Calculated properties

compound  symmetry  theory  mean atomic volume [Å³/atom]  experiment
orthorhombic LaScSe3  Cmcm  rev-vdW-DF2  24.9  -
tetragonal SrCaPd2H2  P4mm  r2SCAN  16.5  -
rhombohedral CaBiO3  R3  r²SCAN+rVV10  14.8  -
Na2O  Fm-3m  r²SCAN+rVV10  13.7  volume 14.25 Å³/atom (diffraction)
NaAg(NO3)2  R-3  r²SCAN+rVV10  12.2  -
Li2HgSiSe4  I-42m  HSE06  24.0  -
NbMoB2  Amm2  r2SCAN  10.8  -
Na2MgGeS4  Pc  r²SCAN+rVV10  21.7  -